Simulation summary

hexagonal NbS₂Se₂W in P6̄m2, no. 187, neutral selenium monovacancy, periodic cell with 24 atoms; PBE+D3(BJ); density of states N(E) averaged over approximately EF ± 0.4 eV: 0.316 states/eV per atom
alpha-SnSe in Pnma, sheet, 2 layers; rev-vdW-DF2; average nearest-neighbor distance: 2.743 Å; vertical distance between the top and bottom atoms: 8.723 Å; mean spacing of neighbouring layers: 5.811 Å
Pb2SSe in R-3m, neutral S vacancy, 28-atom cell; revPBE; calculated largest eigenvalue gap in the neighborhood of the Fermi level: 0.375 eV; calculated energy gap between occupied and unoccupied states: 0.375 eV [experiment: undoped PbS0.5Se0.5 (alloy, Fm-3m): band gap 0.33 eV (300 K)]
Ga3Nb3N8 in Pm, Zn substituting for Ga (site 2 of 3), 1 in 6; PW91 (remark: doubtful: it includes the strain energy of another functional's geometry); ΔE_sub: 1.88 eV
kyanite (Al₂O₅Si) in P1̄, no. 2, neutral silicon monovacancy (site 1 of 2), periodic cell with 32 atoms; r²SCAN (remark: doubtful); largest on-site spin moment: 0.740 Bohr magnetons
CuSnO2 in P4mm; rev-vdW-DF2; a: 3.850 Å; cell length c: 4.195 Å; theoretical density: 5.723 g/cm³; average nearest-neighbor distance: 2.031 Å; mean spacing of neighbouring layers: 4.195 Å
C in R-3m, sheet, 1 layer; DFT-LDA; work function: 4.48 eV [experiment: C (graphene): work function 4.5 eV (monolayer, undoped)]
tetragonal ditantalum silicide (Ta₂Si) in I4/mcm, no. 140; r2SCAN+SOC; density of states N(E) averaged over approximately EF ± 0.4 eV: 0.484 states/eV per atom
monoclinic Al₂GaInN₄ (0 1 0) in Cm, no. 8, 6.4 Å thick film; GGA-PBEsol; calculated direct band gap: 1.608 eV
rhombohedral Al₂PSb (112̄0) in R3m, no. 160, 4.1 Å thick film; PBE+D3; E_vac − E_CBM: 3.64 eV
orthorhombic PdSi₂Ti in Pmn2₁, no. 31; PBE+rVV10L; calculated E_gap: 0.00 eV
HfZr3N4 in R-3m, Sn substituting for Zr (site 2 of 2), 1 in 12; GGA-PBEsol; density of states N(E) averaged over approximately EF ± 0.4 eV: 0.343 states/eV per atom
Na5Ag3Se4 in P-43m; DFT-LDA; bulk modulus B0: 45 GPa
Ta2VW3 in Cmmm, (010) surface, 6.8 Å film; GGA-PBEsol; density of states N(E) averaged over approximately EF ± 0.2 eV: 0.937 states/eV per atom
rhombohedral AlAs₃In₃Sb in R3m, no. 160, neutral antisite aluminum on the antimony sublattice, 32-atom cell, chemical potentials of the pure elements; GGA-PBEsol (remark: doubtful); energy of formation: 1.21 eV
CuO in P42/mmc, H substituting for O, 1 in 16; GGA-PBEsol; a: 2.880 Å; cell length c: 5.088 Å; average bond length at the dopant site (4 nearest neighbors): 1.793 Å; per-atom volume change ΔV/V0: -1.435 %